BaPdZn2Sn in Imm2, at 2 GPa
functional: HSE06
remark: without LO-TO splitting
top zone-centre optical mode: 191 cm-1

intermetallic ZrPdNiGa in F-43m, No. 216
functional: SevenNet-0 (machine-learned potential)
atomic volume: 16 Å^3/atom

Sn3GeS2Se6 in P3m1, No. 156, biaxially strained by -1.6% in the (0001) plane
functional: TM
remark: doubtful: the gap is so narrow that the bands may be crossed or inverted
calculated bandgap energy: 0.0 eV

SrCu3S3O in Pm
functional: r2SCAN
remark: doubtful
average distance from O to its 3 nearest neighbors: 2.010 Å

Ti2Ni in I4/mmm
functional: PBEsol
atomic volume: 14 Å^3/atom
expt.: Ti2Ni (Fd-3m): volume = 14.94 Å³/atom (diffraction)

Mg2SnPbS2Se2 in Cm, No. 8, uniaxially strained by -2% along [001]
functional: PBEsol
remark: without LO-TO splitting
top zone-centre optical mode: 306 cm-1

Sc6NiRu2Ir3 in C2/m
functional: HISS
calculated bandgap energy: 0.0 eV

ScMoN3 (scandium molybdenum nitride) in Ama2, No. 40, biaxially strained by +1.5% in the (100) plane
functional: MACE-MPA-0 (machine-learned potential)
remark: without LO-TO splitting
top zone-centre optical mode: 791 cm-1

Ba2AsCl in P4/mmm, No. 123
functional: PBEsol
formation energy per atom: -1.7 eV atom⁻¹

Ga5As4Sb in I-4m2
functional: HSE06
calculated bandgap energy: 0.9 eV

NaCdAs in F-43m
functional: PBEsol
calculated bandgap energy: 0.0 eV

Ti4SiN3 in R-3m
functional: vdW-DF3-opt2
DOS near E_F (about ±0.2 eV): 0.567 states/eV per atom

Ta2Se3 (tantalum selenide) in P2_1/m, No. 11
functional: PBEsol
atomic volume: 19 Å^3/atom

intermetallic Ni7Al in I4/mmm, No. 139
functional: PBEsol
bulk modulus: 217 GPa

W4Si3Ge in C2/m
functional: HSE06
remark: doubtful: it includes the strain energy of another functional's geometry
formation energy per atom: 0.2 eV atom⁻¹

SrCaO4 in C2
functional: HSE06
conduction-band effective mass: 1.06 m_0

RbK2NaBr4 (rubidium potassium sodium bromide) in P2/m, No. 10
functional: rev-vdW-DF2
conduction-band effective mass: 0.36 m_0

Sc3BiSbTe in C2/c, No. 15
functional: PET-OMat-S (machine-learned potential)
atomic volume: 26 Å^3/atom

Pt3Cu in Cmmm
functional: r2SCAN
formation energy per atom: -0.1 eV atom⁻¹

La4SnSe2S in I4/mmm
functional: r2SCAN
formation energy per atom: -2.0 eV atom⁻¹

In2GaTe2Se in P-3m1, No. 164, biaxially strained by +3% in the (11-20) plane
functional: LDA
remark: doubtful
DOS near E_F (about ±0.2 eV): 0.414 states/eV per atom

CsRb2Na3P2 (cesium rubidium sodium phosphide) in R-3m, No. 166
functional: r2SCAN
formation energy per atom: -0.3 eV atom⁻¹

Hg2Cd3S4Se in R3m, No. 160, biaxially strained by +2% in the (0001) plane
functional: Stillinger-Weber (force field)
lowest zone-center optical phonon frequency (negative if imaginary): 38.47 cm-1

Sr6ZrO8 (strontium zirconium oxide) in Fm-3m, No. 225
functional: vdW-DF3-opt2
lowest zone-center optical phonon frequency (negative if imaginary): 69.65 cm-1

intermetallic CdFeSn in P4/nmm, No. 129
functional: rVV10
net magnetization: 0.0 μ_B/atom

V4Au2CN in P-3m1, No. 164
functional: PBEsol+DMFT
calculated bandgap energy: 0.0 eV

Sr4Au4As3P in Imm2, No. 44
functional: HISS
calculated bandgap energy: 0.8 eV

rock-salt ScN in Fm-3m, No. 225, uniaxially strained by +4.5% along [111]
functional: PET-MAD-S 1.6 (machine-learned potential)
strain energy: 27.95 meV/atom
uniaxial stress σ (positive in tension): 17.63 GPa

intermetallic WPd2In in P4/mmm, No. 123
functional: LDA
remark: doubtful
avg. Fermi velocity v_F: 4.683 10⁵ m/s

intermetallic Ti3Zn2Al in P2/m, No. 10
functional: PBEsol
theoretical density: 5.515 g/cm^3
mean NN distance: 2.763 Å
average distance from Al to its 12 nearest neighbors: 2.779 Å

intermetallic TaMoPtNi in Pmmm, No. 47
functional: SCAN
formation energy per atom: -0.4 eV atom⁻¹

ordered AlP0.5Sb0.5 in P-4m2, No. 115, (110)-plane biaxial strain: +2%, cell clamped out of plane
functional: HSE06
calculated minimum vertical band gap: 1.209 eV